Simulation summary

Formula, Symmetry, Case, Functional, Result, measured
Rb2O2, No. 71, -, "a model fitted to full electron-phonon transport (PBEsol, on bands fitted to HSE06's)", "best power factor with electrons, as a mean over directions, by a model fitted to full matrix elements 2.4 μW/(cm K²)", -
PbSc2Se4, No. 62, (1 0 0) face, r²SCAN, ionization potential 5.29 eV, -
antiperovskite Nd3PbN, No. 221, (2 1 0) face, r²SCAN, work function 2.88 eV, -
Mo2SbAs3O12, Pm, -, perturbation theory (r2SCAN), "electronic permittivity, as AMSET was given it 4.7", -
Hg3Ti2O7, Cmc21, -, r2SCAN+rVV10, energy of formation -1.83 eV per atom, -
PtSe2, No. 164, (0001) face, r²SCAN, ionization potential 5.48 eV, -
MgVO3, No. 63, -, r²SCAN, net moment 0.00 μB per atom, -
KAg2AsO4, No. 121, -, r2SCAN+rVV10, volume 14.9 Å³ per atom, "volume 15.42 Å³/atom (293 K, diffraction)"
Y4PtAl, No. 216, (3 3 1) face, r²SCAN, surface energy 1.22 J/m², -
wurtzite MgTe, No. 186, -, DD-RSH-CAM with spin-orbit coupling, calculated band gap 3.98 eV, "band gap 3.49 eV (β, wurtzite, direct)"
T2-MgAl2C2, -, -, r²SCAN, shear modulus 101 GPa; Young's modulus 245 GPa, -
YMgTl, No. 194, -, r²SCAN, volume 25.2 Å³ per atom, YMgTl (P-62m): volume 24.92 Å³/atom (diffraction)
TlIBr2, No. 166, -, r2SCAN+rVV10, net moment 0.00 μB per atom, -
Sr7In3N2, No. 65, (1 1 0) face, GGA-PBEsol, surface energy 0.64 J/m², -
FeIr, No. 221, -, r²SCAN, volume 13.3 Å³ per atom, -
Ba2Zn5Ge3, No. 72, -, r²SCAN, bulk modulus 58 GPa, -